First-principles data

B4N2AsP (P1, #1), substitutional C on the N site (C_N) (site 1 of 2), 25% C; DFT-LDA; density of states within about 0.4 eV of the Fermi level: 0.070 states/eV per atom
Cu3Ni, (111)-cut slab, about 8 Å thick, with Pt for the outermost Cu; GGA-PBE; spin polarisation near the Fermi level: -28.74 %; largest spin moment on one atom: 0.307 μB
Hf2ZrC2N (P3m1), under +2.4% of biaxial strain in the (0001) plane; GGA-PBE; density of states within about 0.4 eV of the Fermi level: 0.180 states/eV per atom
niobium disilicide (NbSi2) (P3_212, #153), neutral interstitial N atom (N_i), 27-atom cell, Nb-rich; PET-OMat-S (machine-learned potential); formation energy: 1.89 eV
Ga5AlN6 (P3m1, #156), neutral Al vacancy (V_Al), 48-atom cell; GGA-PBEsol (remark: doubtful: the moment doesn't fit the electron count, so bands are partly filled on this k-mesh); net spin moment of the cell: 2.88 μB; largest spin moment on one atom: 0.439 μB
NbMoS4 (P-6m2, #187), substitutional In on the Nb site (In_Nb), 1 in 4; PBE+D3(BJ); density of states within about 0.4 eV of the Fermi level: 0.281 states/eV per atom
ScInO3 (R-3, #148), (0001) facet, 19.1 Å film; r2SCAN meta-GGA; mean distance to the nearest neighbour: 2.073 Å; distance between the film's outermost nuclei: 17.14 Å; shortest distance between two atoms: 1.987 Å
SrNi2Ge2 (I4/mmm, #139); vdW-DF-C09; density of states within about 0.2 eV of the Fermi level: 0.629 states/eV per atom
ordered MoSe0.5Te1.5 (P3m1, #156), substitutional As on the Se site (As_Se), 1 in 4; rev-vdW-DF2; lattice constant a: 3.488 Å; lattice constant c: 13.56 Å; mean distance from the doped site to its 3 nearest neighbours: 2.550 Å; change in volume per atom: -0.934 %
TaMoN (P4/nmm, #129), (100) facet, 6.2 Å film; GGA-PBE; work function: 3.84 eV
Zn5S2Se2Te (I-4m2, #119); PET-OMat-S (machine-learned potential); shear modulus (Hill average): 27.71 GPa; Young's modulus (Hill average): 71.53 GPa; elastic constant C11: 102.4 GPa; elastic constant C12: 24.62 GPa; elastic constant C13: 45.02 GPa; elastic constant C33: 78.42 GPa
monoclinic GaAlO3, (100) facet, 5.8 Å film; GGA-PBEsol; mean distance to the nearest neighbour: 1.840 Å; distance between the film's outermost nuclei: 4.038 Å; shortest distance between two atoms: 1.822 Å
NiAs2, (111) film, about 10 Å thick; GGA-PBE; work function: 4.75 eV
Mo (Im-3m), (110) surface, 6.7 Å film; GGA-PBEsol; density of states within about 0.2 eV of the Fermi level: 1.020 states/eV per atom
Ba2PCl (R-3m), (11-20) surface, 6.9 Å film; GGA-PBE; calculated band gap: 0.55 eV
MnCdV2O7 (C2, #5); HSE06 hybrid DFT; calculated band gap: 2.36 eV
TiNiSi2 (P4/mmm); GGA-PBE (remark: doubtful: it includes the strain energy of another functional's geometry); formation energy: -0.48 eV per atom
ordered Sn0.25Ge0.125Si0.625 (P-42m, #111), neutral Si vacancy (V_Si) (next to 1 Ge, 1 Si and 2 Sn), 32-atom cell, from the pure elements; r2SCAN meta-GGA; formation energy: 2.26 eV
ordered In0.5Ga0.5N (R3m, #160), (11-20) facet, 8.5 Å film; GGA-PBE; mean distance to the nearest neighbour: 1.977 Å; distance between the film's outermost nuclei: 7.171 Å; shortest distance between two atoms: 1.876 Å
zirconium disulfide (ZrS2) (P2_1/c, #14), (001) facet, 9.3 Å film; GGA-PBEsol; ionization energy: 5.37 eV; vs lab value: ZrS2 (P-3m1): ionisation energy 6.9 eV (single crystal, (001) face, photoemission threshold)
YCoNi3B (C222, #21); GGA-PBEsol; volume: 11.9 Å³ per atom
orthorhombic calcium hydride, (010) facet, 7.1 Å film; GGA-PBEsol; calculated band gap: 2.95 eV
MoCrO5S (Pm, #6), 2D sheet, 2 layers; PET-OMat-S+D3(BJ) (machine-learned potential); cleavage energy: 0.27 J/m²
zinc-blende cadmium sulphide (F-43m, #216), (110) facet, 6.2 Å film; HSE06@PBE; calculated smallest direct gap: 2.670 eV; vs lab value: bulk CdS (F-43m): band gap 2.5 eV
BN, sheet; vdW-DF-C09; electron affinity: 1.44 eV
MnS (R-3m), Cu substituting for Mn, 1 in 14; GGA-PBEsol; lattice constant a: 3.555 Å; lattice constant c: 8.612 Å; mean distance from the doped site to its 6 nearest neighbours: 2.469 Å; change in volume per atom: -1.446 %
SnSSe (P6_3mc, #186), substitutional P on the Se site (P_Se), under +0.75% of biaxial strain in the (0001) plane (on the ordered crystal's own axes), 1 in 8; r²SCAN+D3(BJ); net spin moment of the cell: 0.999 μB; largest spin moment on one atom: 0.176 μB
ordered In0.5Al1.5O3 (R3, #146), substitutional Hg on the Al site (Hg_Al) (site 2 of 3), 1 in 12; optB88-vdW; calculated gap between filled and empty levels: 0.000 eV
TiSi2TaC4 (P3m1, #156), substitutional vanadium on the Ti site, 1 in 4; MACE-MPA-0 (machine-learned potential); substitution energy: 0.50 eV
ordered Hf0.5Zr0.5N (C2/m, #12), (010) facet, 8.1 Å film; revPBE; work function: 2.62 eV
Ga8Se5S3, sheet; GGA-PBE (remark: doubtful); hole mass (harmonic mean over directions): 2.984 m_e
In8AlGaSb10 (Cm, #8); r2SCAN meta-GGA; density: 5.466 g/cm³; mean distance to the nearest neighbour: 2.768 Å; lattice constant a: 7.929 Å; lattice constant b: 22.88 Å; lattice constant c: 7.929 Å; β of the conventional cell: 109.4 °